PET-OMAD-S (machine-learned potential) run on SrGaSiH (space group No. 156) finished: volume = 18.0 Å3/atom [experimental value: volume = 19.00 Å³/atom (diffraction)]
PET-OMat-S+D3(BJ) (machine-learned potential) run on cubic aluminum nitride (space group No. 216) finished: volume = 10.4 Å3/atom [experimental value: AlN (P63mc): volume = 10.43 Å³/atom (diffraction)]
Tersoff (force field) run on Ge3Si (space group No. 115), biaxial ε_∥ = -3%, (001) plane finished: volume = 21.1 Å3/atom
RPBE run on NbTaMo (space group No. 107) finished: volume = 17.6 Å3/atom
LDA run on antiperovskite Sr3NSb, biaxial ε_∥ = +1.6%, (111) plane finished: volume = 26.8 Å3/atom
LDA run on barium (space group No. 229) finished: volume = 49.7 Å3/atom [experimental value: volume = 63.44 Å³/atom (300 K, diffraction)]
PET-MAD-S 1.6 (machine-learned potential) run on A15 Ta3Sb finished: volume = 18.3 Å3/atom [experimental value: volume = 18.24 Å³/atom (diffraction)]
PET-MAD-S 1.6 (machine-learned potential) run on LaLiSi3 (space group I4mm) finished: volume = 18.3 Å3/atom
PET-OMAD-S (machine-learned potential) run on zinc-blende gallium phosphide (space group No. 216) finished: volume = 20.1 Å3/atom [experimental value: volume = 20.24 Å³/atom (diffraction)]
GFN1-xTB (tight binding) run on zinc-blende aluminum arsenide finished: volume = 21.7 Å3/atom [experimental value: volume = 22.67 Å³/atom (diffraction)]
PBEsol run on TaNb2 (space group No. 227) finished: volume = 18.1 Å3/atom
PBE run on silver tantalate (space group No. 167) finished: volume = 12.5 Å3/atom [experimental value: AgTaO3 (R3c): volume = 12.10 Å³/atom (diffraction)]